Benchmark for orthorhombic YbFeO3

Volume: expt.: 11.01 Å³/atom (diffraction) | calculated: DFT (PBEsol) 10.24 Å³/atom; MACE-MPA-0 (machine-learned potential) 10.94 Å³/atom
Band gap: expt.: 2.1 eV (optical gap, orthorhombic) | calculated: DFT (PBEsol) 0.00 eV
Density: expt.: 8.35 g/cm³ (orthorhombic); 8.353 g/cm³ (single crystal, X-ray density, X-ray diffraction) | calculated: DFT (PBEsol) 8.977 g/cm³